crystal; space group; case; observed; method; remark; result
Mn6AlGaC2; Fm-3m; spins alternating (111) planes; -; optB88-vdW; -; "density of states within about 0.2 eV of the Fermi level 0.839 states/eV per atom; largest spin moment on one atom 1.591 μB"
NiPt2; Fm-3m; -; -; r2SCAN meta-GGA; -; "density of states within about 0.2 eV of the Fermi level 0.670 states/eV per atom; mean Fermi velocity 3.312 10⁵ m/s; spin polarisation near the Fermi level -38.53 %; largest spin moment on one atom 1.191 μB"
GeC3Si6; Cm, monoclinic; -1% biaxial strain parallel to (001); -; GFN1-xTB (tight binding); -; "density of states within about 0.2 eV of the Fermi level 0.060 states/eV per atom; energy relative to the unstrained cell 2.327 meV/atom; mean in-plane stress, positive in tension -2.395 GPa"
CoRe2Ca3O9; Cmcm, orthorhombic; -; -; r2SCAN meta-GGA; -; net moment 0.19 μB per atom
RuNi; R-3m, rhombohedral; +3.6% biaxial strain parallel to (0001); -; DFT (PBEsol); -; calculated band gap 0.00 eV
SiTeO4; Cmmm, orthorhombic; -; -; MACE-MPA-0+D3(BJ) (machine-learned potential); -; bulk modulus 226 GPa
B2 lead(II) selenide; -; -; -; DFT (PBEsol); doubtful; density of states within about 0.4 eV of the Fermi level 0.389 states/eV per atom
willemite-II Si3N4; I-43d; -1% uniaxial strain along [111]; unstrained Si3N4 (β, P63/m): density 3.2 g/cm³ (whisker); DFT (PBEsol); -; "lattice constant a 6.441 Å; density 3.487 g/cm³; mean distance to the nearest neighbour 1.741 Å; shortest distance from N to its first shell of neighbours 1.740 Å; longest distance from N to its first shell of neighbours 1.748 Å; mean transverse strain 0.183 %"
Ti4C3N; R-3m; -0.75% biaxial strain in the (0001) plane; -; DFT (PBEsol); -; volume 9.7 Å³ per atom
CoCdO3; P4/mmm, tetragonal; -; -; DFT (PBE); -; net moment 0.47 μB per atom
AuS (gold monosulfide); Fm-3m, cubic; -; -; DFT (PBEsol); -; volume 17.3 Å³ per atom
KAg3Se2; C2/m; -; a = 16.61, b = 4.384, c = 8.759 Å (crystal structure determination, on the paper's own axes); DFT (PBEsol); -; "lattice constant a 16.28 Å; lattice constant b 4.297 Å; lattice constant c 8.717 Å; density 6.245 g/cm³; mean distance to the nearest neighbour 2.725 Å; β of the conventional cell 114.8 °"
Ga2MnZr; Cmmm, orthorhombic; -; -; PET-OMat-S (machine-learned potential); -; energy of formation -0.32 eV per atom
Co7Zr4Ge6; Im-3m, cubic; uniaxial [001] strain of +0.5%; -; revPBE; -; "density of states within about 0.4 eV of the Fermi level 0.553 states/eV per atom; energy relative to the unstrained cell 0.238 meV/atom; uniaxial stress, positive in tension 1.047 GPa"
RbNaPb2Cl6; P4/mmm; -; -; SevenNet-l3i5 (machine-learned potential); -; volume 36.8 Å³ per atom
FeZr2; I4/mcm, tetragonal; uniaxial [100] strain of +0.5%; -; r2SCAN meta-GGA; without LO-TO splitting; top optical phonon 252 cm⁻¹
TaTlO4; Cmc2_1, orthorhombic; -0.8% biaxial strain parallel to (001); -; DFT (PBE); -; "energy relative to the unstrained cell 1.574 meV/atom; mean in-plane stress, positive in tension -2.012 GPa"
LuYO3; P-3m1, trigonal; -; -; mBJ; -; mean electron mass 1.10 electron masses
MoVS4; -; sheet; -; r2SCAN meta-GGA; -; work function 6.06 eV
Au; Im-3m; -; -; PET-MAD-S 1.6 (machine-learned potential); -; energy relative to the fcc structure 33.26 meV/atom
BN (boron nitride); P-6m2, hexagonal; uniaxial [11-20] strain of -1.5%; unstrained BN (P-6m2): optical gap 6.04 eV (deep-UV cryogenic micro-photoluminescence of the exciton); DFT-LDA; -; calculated band gap 4.22 eV
monoclinic MnLi2O3; -; +3% biaxial strain parallel to (001); unstrained MnLi2O3 (C2/m): band gap 2.17 eV (powder, diffuse reflectance); DFT-LDA; -; calculated band gap 1.47 eV
YCs3Br6; Fm-3m, cubic; -; -; DFT-LDA; -; calculated smallest direct gap 3.742 eV
Mn2PI; Cm; -3% uniaxial strain along [100], other dimensions held; -; DFT (PBE); -; "mean distance to the nearest neighbour 2.543 Å; shortest distance from I to its first shell of neighbours 3.002 Å; longest distance from I to its first shell of neighbours 3.146 Å"